At the DFT (PBEsol) level, a neutral Mg monovacancy in rhombohedral Mg$_{2}$Y$_{3}$CrS$_{8}$ [R$\bar{3}$m] (supercell of 28 atoms) shows a M$_{tot}$ per cell of 4 μB and a largest single-site spin moment (m$_{max}$) of 2.697 μB. At the hybrid DFT (HSE06) level, a neutral Si monovacancy in tetragonal TaSiTe [P4/nmm] (supercell of 24 atoms) shows a density of states N(E) averaged over approximately E$_{F}$ ± 0.4 eV of 0.411 states/eV per atom. According to r2SCAN+D3(BJ), the (1 0 0) surface of tetragonal SrAgZnSi$_{2}$ [I$\bar{4}$m2] (8.5 Å slab) has a WF of 3.6 eV. According to r2SCAN+rVV10, Ni at the Rh position in cubic LiScRhSb [F$\bar{4}$3m] (1 in every 8 substituted) has a computed widest gap in the density of states around E$_{F}$ of 0.893 eV and a computed E$_{LUMO}$ − E$_{HOMO}$ of 0.000 eV. According to WC, Cd at the In position in hexagonal Mg$_{6}$In$_{2}$Ga [P$\bar{6}$2m] (1 in every 6 substituted) (remark: doubtful) has a density of states N(E) averaged over approximately E$_{F}$ ± 0.4 eV of 0.312 states/eV per atom. According to DFT (PBEsol), rhombohedral MgZn$_{4}$O$_{5}$ [R3m] has a ΔH$_{f}$ of -1.7 eV/atom. According to r2SCAN+SOC, Ga at the Zn position in cubic Cu$_{7}$Zn [Fm$\bar{3}$m] (1 in every 4 substituted) has an energy of substitution of -0.1 eV. At the DFT (PBEsol) level, the (0 0 1) surface of monoclinic TiTaO$_{4}$ [P2$_{1}$/c] (10.1 Å slab) (remark: doubtful) shows a surface energy per unit area of 1.3 J m⁻². According to hybrid DFT (HSE06), the (1 0 0) surface of orthorhombic Al$_{2}$BP$_{3}$ [Imm2] (7.2 Å slab) has a surface energy per unit area of 0.9 J m⁻². At the HISS level, triclinic InSn$_{5}$O$_{3}$F$_{3}$Br$_{3}$ [P1] (short dopant–dopant distance) (remark: doubtful: it includes the strain energy of another functional's geometry) shows a pair binding energy (negative = bound) of -0.831 eV. At the PET-MAD-S 1.6 (machine-learned potential) level, C40 tantalum digermanide shows a cell volume per atom of 16 Å³ per atom. In the lab, it shows a volume of 15.79 Å³/atom (diffraction). At the PET-OMAD-S (machine-learned potential) level, Ta5Nb3 [P4/mmm] shows an elastic stiffness constant C$_{44}$ of 20.46 GPa, a ν$_{H}$ of 0.438, a longitudinal sound velocity v$_{l}$ (polycrystalline) of 3.711 km/s, a transverse acoustic velocity v$_{T}$ in polycrystalline form of 1.233 km/s and a Debye temperature Θ$_{D}$ from the average sound velocity of 160.5 K. According to hybrid DFT (HSE06), the (1 0 0) surface of orthorhombic Co$_{3}$Ni [Pmmn] (7.9 Å slab) (remark: doubtful: the cells may be in different spin or electronic states, so their differences needn't come from the stated change) has a magnetization M of 1.6 Bohr magnetons per atom. At the PET-OMAD-S (machine-learned potential) level, neutral interstitial C in hexagonal TaW$_{4}$MoN$_{6}$ [P$\bar{6}$m2] (pure-element reservoirs, 48-atom supercell) shows an energy of formation of 2.4 eV. According to DFT (PBEsol), a neutral Zr-on-Ta antisite (site 2 of 2) in HfZr3Ta2N6 [Cm] (36-atom cell) has a density of states N(E) averaged over approximately E$_{F}$ ± 0.4 eV of 0.322 states/eV per atom. At the DFT (PBEsol) level, trigonal Pt$_{2}$BiTe$_{3}$ [P$\bar{3}$m1] shows a density of states N(E) averaged over approximately E$_{F}$ ± 0.4 eV of 0.418 states/eV per atom.